PBEsol run on ordered HfSe0.25S1.75, nanosheet finished: ionization potential = 6.2 eV
PBEsol run on tetragonal Ni6PtPd (P4/mmm), shear strain of +2.25% between the [001] and [110] directions finished: net moment = 0.6 μB per atom
PBEsol run on rhombohedral MoVN2 (R-3m) (remark: without LO-TO splitting) finished: top optical phonon = 610 cm⁻¹
revTPSS run on antiperovskite NiFe3N, uniaxial strain ∥ [110]: +1.5% finished: density of states at the Fermi level = 0.803 states/eV per atom, spin polarisation near the Fermi level = -65.17 %, largest spin moment on one atom = 2.426 μB
PW91 run on rock-salt niobium(IV) carbide finished: volume = 11 Å³ per atom [experimental value: volume = 11.16 Å³/atom (diffraction)]
LAK run on tetragonal AlCrMo (I4mm) finished: volume = 14 Å³ per atom
WC run on hexagonal ordered WS0.5Se1.5 (P-6m2), P-6m2 ordering, 15% unlike pairs (remark: doubtful: it includes the strain energy of another functional's geometry) finished: energy relative to the P3m1 order = 2.375 meV/atom
PBE0@PBE run on GaAlN2 (Pna21) finished: computed band gap = 5.1 eV
LDA run on monoclinic Al2B3N4As (Cm) finished: density of states within about 0.2 eV of the Fermi level = 0.083 states/eV per atom
revTPSS run on TiNbRu4Al2 (P4/mmm) finished: density of states within about 0.2 eV of the Fermi level = 0.565 states/eV per atom
PBEsol run on tetragonal SnIn5NiCo (P4mm), under 1.5 GPa finished: net moment = 0.1 μB per atom
PBEsol run on Ge2HfTiO6 (Amm2) finished: density = 6.012 g/cm³, mean distance to the nearest neighbour = 1.901 Å, lattice constant a = 7.679 Å, lattice constant b = 5.636 Å, lattice constant c = 5.969 Å, mean distance from the Ge site to its 5 nearest neighbours = 2.301 Å
r2SCAN run on HfWO5 (Pmc21), on the lattice of TiWO5 (remark: doubtful) finished: hole mass (harmonic mean over directions) = 4.220 m_e
revPBE run on monoclinic AlGaYN3 (Cm) finished: hole mass (harmonic mean over directions) = 1.276 m_e
PBE+D3 run on CdZnSe2 (P-4m2) finished: energy relative to the Pmc21 structure = 4.17 meV/atom
vdW-DF-cx run on hexagonal Ru3AgSi2 (P6/mmm) finished: energy of formation = 0.2 eV per atom